hybrid DFT (HSE06) predicts that monoclinic ZnV2O6 (zinc metavanadate) (C2, #5) has a theoretical lowest direct bandgap of 4.198 eV. Measurements on ZnV2O6 (C2/m) find a smallest direct gap of 2.6 eV (powder, diffuse reflectance).
optB86b-vdW gives monoclinic Ge2BiSbSe5 (Cm, #8) (remark: doubtful: the gap is so narrow that the bands may be crossed or inverted) a theoretical lowest direct bandgap of 0.210 eV.
DD-r²SCANH predicts that triclinic ZnCdSn2P3As (P1, #1) (-1% isotropic strain within the (001) plane) has a theoretical lowest direct bandgap of 1.192 eV.
DFT (LDA) gives Sr2CAs2ClBr (Cm) a theoretical lowest direct bandgap of 1.105 eV.
PBE0-1/3 predicts that m-hafnia has a theoretical lowest direct bandgap of 7.257 eV. Measurements on it find a smallest direct gap of 5.61 eV (monoclinic, powder, 300 K, diffuse reflectance).
N12-SX gives tetragonal Si5C (I-4m2, #119) (+2.25% isotropic strain within the (001) plane) (remark: doubtful) a theoretical lowest direct bandgap of 0.227 eV.
hybrid DFT (HSE06) gives orthorhombic LaTaN2O (Ima2, #46) a theoretical lowest direct bandgap of 2.228 eV. As measured, LaTaN2O (alloy, Imma) has a band gap of 2.0 eV (optical measurement).
hybrid DFT (HSE06) predicts that tetragonal ordered In0.25Ga0.75As (I-42m, #121) has a theoretical lowest direct bandgap of 0.943 eV. Experimentally, In0.25Ga0.75As (alloy, F-43m) has a band gap of 1.18 eV (film, strained on GaAs, optical measurement).
mBEEF predicts that orthorhombic NbVO5 (Ama2, #40) ((001) biaxial strain, ε∥ = +3.6%, ε⊥ = 0) has a theoretical lowest direct bandgap of 2.295 eV.
GW (G0W0@HSE06) gives orthorhombic CaAg2GeS4 (I222, #23) a theoretical lowest direct bandgap of 2.000 eV.
HSE12s predicts that In4GaAs5 (Imm2) (-2% uniaxial strain along [100]) has a theoretical lowest direct bandgap of 0.523 eV. Measurements on In0.8Ga0.2As (alloy, zinc blende, F-43m) find a band gap of 0.55 eV (film, 77 K, photoluminescence).
DFT-PBEsol gives rhombohedral Rb4ZnP2 (R-3m, #166) a theoretical lowest direct bandgap of 0.956 eV.
GW (G0W0@r²SCAN) predicts that tetragonal BaWS4 (I41/a, #88) has a theoretical lowest direct bandgap of 3.031 eV.
r²SCAN+SOC gives hexagonal NaYO2 (sodium yttrium oxide) (P63/mmc, #194) a theoretical lowest direct bandgap of 4.778 eV.
WC gives tetragonal ordered BaSe0.75Te0.25 (I4/mmm, #139) (uniaxial strain ε = +0.5% along [110]) a theoretical lowest direct bandgap of 1.623 eV.
HISS+SOC predicts that rhombohedral In7PAs6 (R3m, #160) has a theoretical lowest direct bandgap of 0.799 eV.
DFT-PBEsol gives tetragonal TaAsO5 (P4/nmm, #129) (-3.6% axial strain along [110] at fixed cross-section) a theoretical lowest direct bandgap of 4.150 eV.
HISS gives Na2CuAsSe4 (I-42m) (on the lattice of Na2CuAsS4) a theoretical lowest direct bandgap of 1.796 eV.
DFT (LDA) predicts that tetragonal Rb2NaAsBr2Cl4 (I4/mmm, #139) has a theoretical lowest direct bandgap of 2.927 eV.
hybrid DFT (HSE06) predicts that rhombohedral Lu2YAlO6 (R-3, #148) has a theoretical lowest direct bandgap of 5.718 eV.
WC predicts that monoclinic RbCdClBr2 (P21/m, #11) has a theoretical lowest direct bandgap of 2.984 eV.
r²SCAN+D3(BJ) predicts that As4S5 (P21) has a theoretical lowest direct bandgap of 2.045 eV.
DFT (r2SCAN) predicts that In2AlAs3 (P3m1) has a theoretical lowest direct bandgap of 0.689 eV.
hybrid DFT (HSE06) gives orthorhombic BaSrCdAs2 (Cmc21, #36) (-1% isotropic strain within the (001) plane) a theoretical lowest direct bandgap of 1.208 eV, an elastic strain energy of 1.687 meV per atom and a mean in-plane stress (negative in compression) of -0.889 GPa.